First-principles data

Formula & Symmetry & Case & Functional & Remark & Net moment [μB/atom] & expt. \\
\hline
Zn$_{3}$CoN & No. 123 & +2% strain applied along the [001] axis & GGA-PBEsol & - & 0.13 & - \\
Heusler-type trimanganese silicide & - & -3.6% strain applied along the [001] axis & GGA-PBEsol & doubtful & 0.29 & - \\
CoZnSn$_{2}$O$_{6}$ & No. 146 & - & LDA & - & 0.30 & - \\
SrIr$_{2}$O$_{6}$ & No. 162 & - & r2SCAN+SOC & doubtful: the run may have ended in a false, metastable or unconverged electronic or spin state & 0.06 & - \\
MoMn$_{2}$Pt & No. 12 & - & SOGGA11 & - & 0.39 & - \\
CoNi3 & R-3m & - & LDA & - & 0.84 & CoNi3 (Fm-3m): saturation moment per atom 0.9 μB (extrapolated to 0 K and infinite field, magnetic induction) \\
Ba$_{2}$RuAlO$_{6}$ & No. 225 & [110]–[001] shear strain: +4.5% & LDA & not the ground state & 0.22 & - \\
Mn2CoPt9 & P-3m1 & - & LDA & not the ground state & 0.92 & - \\
TiV$_{2}$MoO$_{6}$ & No. 146 & +1.2% equibiaxial strain in (11-20) & r²SCAN & doubtful & 0.20 & - \\
MnFePt2 & I-4m2 & - & GGA-PBEsol & - & 0.12 & - \\
Zr2TiAl & Fm-3m & - & HSE & - & 0.67 & - \\
Sc$_{2}$ZrTiCu$_{8}$ & No. 139 & in the unit cell of Sc$_{2}$ZrTiAg$_{8}$ & HSE & - & 0.11 & - \\
CrTiSiC$_{3}$ & No. 156 & - & r²SCAN & - & 0.33 & - \\
CsAuMnTe$_{2}$ & No. 67 & in the unit cell of CsAuHgTe$_{2}$ & LMBJ & - & 1.00 & - \\
Ni$_{2}$AuAg & No. 225 & in the unit cell of Ni$_{2}$AuSn & r²SCAN & - & 0.22 & - \\
Li3UO4 & I4/mmm & +3% uniaxial strain along [100], other dimensions held & r²SCAN & - & 0.12 & - \\
hexagonal MnCoGe & P63/mmc & +3% uniaxial strain along [11-20] & r²SCAN & - & 1.45 & MnCoGe (hexagonal Ni2In-type, P63/mmc): saturation moment per atom 0.9267 μB (literature measurement) \\
Ba$_{2}$OsBiO$_{6}$ & No. 148 & - & mBEEF & not the ground state & 0.30 & - \\
zircon dysprosium vanadate & - & - & TASK & - & 0.83 & - \\
CuZnHgBO$_{4}$ & No. 82 & - & HSE & - & 0.00 & - \\
MnPbSeTe & P4mm & - & HSE & not the ground state & 1.25 & - \\
Hf$_{4}$Fe & No. 87 & at p = 6 GPa & GGA-PBEsol & - & 0.04 & - \\
LiMn$_{3}$S$_{4}$F$_{2}$ & No. 164 & +1% strain applied along the [11-20] axis & rVV10 & - & 1.19 & - \\
TiAgF6 & P-1 & +1.5% biaxial strain in the (001) plane & LDA & - & 0.12 & - \\